DFT results

[r2SCAN] TiMnGa in Imma: volume per atom = 15.0 Å^3/atom
[r2SCAN] RbErO2 in R-3m: volume per atom = 16.6 Å^3/atom; vs experiment: volume = 16.66 Å³/atom (diffraction)
[r2SCAN] BaFe(CO3)2 in R-3: volume per atom = 12.4 Å^3/atom
[r2SCAN] Ca₂PbS₃ in No. 164: volume per atom = 24.4 Å^3/atom
[r2SCAN+rVV10] CaCdSn in No. 189: volume per atom = 26.0 Å^3/atom
[r2SCAN] ZrMnGe in Pnma: volume per atom = 17.1 Å^3/atom
[r2SCAN] strontium tetraborate (SrB₄O₇) in No. 42: volume per atom = 8.3 Å^3/atom; vs experiment: SrB4O7 (Pmn21): volume = 8.37 Å³/atom (diffraction)
[r2SCAN+U] Ba₂MnO₆Si in No. 26: volume per atom = 15.3 Å^3/atom
[r2SCAN+rVV10] Mg₂PoTe in No. 33: volume per atom = 34.9 Å^3/atom
[r2SCAN] F₁₂Li₂Pd₅ in No. 148: volume per atom = 12.8 Å^3/atom
[r2SCAN] K4NdPt4 in I4/m: volume per atom = 34.1 Å^3/atom
[r2SCAN] Yb2ZrS4 in I4/mmm: volume per atom = 22.5 Å^3/atom
[r2SCAN] Ca₃O₁₂Ru₂Tc₂ in No. 1: volume per atom = 11.7 Å^3/atom
[r2SCAN+U] CrMn₂NbO₆ in No. 146: volume per atom = 11.2 Å^3/atom
[PBE+U] Cr₂F₅KO in No. 123: volume per atom = 13.5 Å^3/atom
[r2SCAN] SrZrSe3 in Pnma: volume per atom = 26.2 Å^3/atom